{"formula": "MnP-type ZrTe", "sg": "Pnma", "case": "at 2 GPa", "xc": "DFT-r2SCAN", "cell volume per atom [Å3/atom]": 24, "measured": "ZrTe (Pnma) at ambient pressure: volume 24.20 Å³/atom (293 K, diffraction)"}
{"formula": "B2 NiAl", "sg": "No. 221", "xc": "EAM (force field)", "Debye temperature (elastic) [K]": 487.0}